trigonal SnZn<sub>5</sub>S<sub>6</sub> [#156] was studied in MACE-MPA-0+D3(BJ) (machine-learned potential) (remark: without LO-TO splitting), where its maximum zone-center phonon frequency (no LO-TO splitting) equals 340 cm^-1. Ruddlesden-Popper Ba<sub>2</sub>SnO<sub>4</sub> [#139] (+1.5% (001) biaxial strain) was studied in rigid-ion Morse (force field), where its lowest zone-centre optic mode frequency (negative when imaginary) equals 84.37 cm^-1. Within PBE+U, SrMn2Si2O8 [P1] is found to have an E<sub>f</sub> of -2.80 eV/atom. Experimentally, TlBr (Pm-3m) has a band gap of 2.8 eV. CsCl-type TlBr [Pm-3m] was studied in PBEsol, where its calculated band gap equals 1.71 eV. tetragonal Hf<sub>3</sub>ZrO<sub>8</sub> [#111] (+1.6% (001) biaxial strain) was studied in PBE, where its strain energy equals 9.518 meV per atom and its average in-plane stress (tensile positive) equals 8.426 GPa. Within WC, HfCr2N3 [I4/mmm] (remark: doubtful: it includes the strain energy of another functional's geometry) is found to have an E<sub>f</sub> of -0.93 eV/atom. Experiment gives unstrained GaAs (F-43m) a highest zone-centre phonon of 269.1 cm⁻¹ (polycrystal, 295 K, micro-Raman). Within GFN1-xTB (tight binding), cubic GaAs (-1% (110) biaxial strain) (remark: without LO-TO splitting) is found to have a maximum zone-center phonon frequency (no LO-TO splitting) of 222 cm^-1. In the lab, Gd2O3 (Ia-3) shows a band gap of 5.4 eV (at an unstated temperature). hexagonal Gd<sub>2</sub>O<sub>3</sub> [#164] was studied in HSE06 (remark: doubtful: the k-points may have missed a band edge, or a crossing of bands), where its calculated band gap equals 5.58 eV.